Simulation summary

Formula & Space group & Functional & Atomic volume [Å³/atom] & observed \\
\hline
Hf3Zn2Pb & P4/mmm & HSE06 & 19.9 & - \\
BaLaZn$_2$Si$_2$ & P$\bar{3}$m1 & GGA-PBEsol & 23.7 & - \\
BaSr$_5$N$_3$H$_3$ & P31m & HSE06 & 20.2 & - \\
Ni$_5$Co$_5$Cu & Cm & EAM (force field) & 11.1 & - \\
Ba$_2$SeTe & Pmmn & HSE06 & 40.1 & - \\
In8Bi4SeS3 & C222 & HISS & 26.5 & - \\
Mo$_3$PdSe$_8$ & R$\bar{3}$ & GGA-PBEsol & 19.2 & - \\
SrZn$_2$Sn$_2$ & P2$_1$/m & r2SCAN+SOC & 24.2 & - \\
HfCu$_2$ & P6/mmm & MACE-MPA-0 (machine-learned potential) & 15.3 & - \\
silver metasilicate & Pmmn & GGA-PBEsol & 12.6 & Ag2SiO3 (P212121): volume = 13.35 Å³/atom (diffraction) \\
Na$_2$PbGeCl$_6$ & R3 & GGA-PBEsol & 26.8 & - \\
LuLi$_4$Ag & P6/mmm & HSE06 & 19.7 & - \\
Zr$_4$Ag$_3$AuZn$_8$ & Imm2 & GGA-PBEsol & 16.6 & - \\
LaCu$_2$InO$_4$ & P$\bar{3}$m1 & GGA-PBEsol & 15.9 & - \\
Pt$_2$Sn$_3$ & R$\bar{3}$c & GGA-PBEsol & 22.6 & Pt2Sn3 (P63/mmc): volume = 21.08 Å³/atom (diffraction) \\
FeCoPt$_2$ & Pmmm & GGA-PBEsol & 13.2 & - \\
K$_5$AuO$_2$Te & P4/mmm & HSE06 & 30.1 & - \\
In4GaAs5 & I-4 & r²SCAN & 27.2 & - \\
Ni7RhPd2 & C2 & HSEsol & 12.1 & - \\
Zr$_2$ZnO & Cmcm & HSE06 & 15.4 & - \\
BaCa$_2$P$_2$ & P$\bar{3}$m1 & GGA-PBEsol & 29.8 & - \\
Ru$_4$Al & I4/m & GGA-PBEsol & 13.5 & - \\
CoNi$_2$Pd$_4$Sb & P4/mmm & r²SCAN & 14.2 & - \\
palladium & - & MACE-MPA-0 (machine-learned potential) & 15.5 & volume = 14.75 Å³/atom (diffraction) \\
CaMg4Ge3 & P4/mmm & GGA-PBEsol & 21.7 & - \\
NbSnS3Se & Ima2 & GGA-PBEsol & 23.5 & - \\
K2RuCl4Br2 & I4/mmm & PET-OMat-S (machine-learned potential) & 29.1 & - \\
CrRu3 & P-6m2 & r2SCAN+rVV10 & 13.0 & - \\
Ta$_3$W$_2$Mo$_2$ & P$\bar{1}$ & PET-MAD-S 1.6 (machine-learned potential) & 16.7 & - \\
Ba2SrAg & Pnma & r²SCAN & 47.9 & - \\
GePtO4 & Cmmm & BEEF-vdW & 10.6 & - \\
In$_2$AlAs$_3$ & Cmc2$_1$ & MACE-MPA-0 (machine-learned potential) & 27.4 & - \\